Calculated properties

HfW2ZrO8 in P2/m; AM05; cell volume per atom: 12 Å³ per atom
CuCrO2 in C2/m, at 5 GPa; GGA-PBEsol; cell volume per atom: 10 Å³ per atom; vs experiment: CuCrO2 (R-3m) at ambient pressure: volume 10.91 Å³/atom (diffraction)
tetragonal LiHg₃Ga₃Bi in P4mm; GGA-PBEsol; ρ: 9.967 g/cc; ⟨d_NN⟩: 2.882 Å; unit-cell parameter a: 4.169 Å; cell length c: 9.845 Å; mean distance between the mercury site and the 13 closest atoms: 3.340 Å
rhombohedral SrTiO₃ (strontium titanate) in R3m; WC; electron band mass: 0.61 m0; vs experiment: SrTiO3 (Pm-3m): electron mass 1.5 mₑ (a cyclotron mass, at a low temperature, by quantum oscillations, on electron-doped single crystals)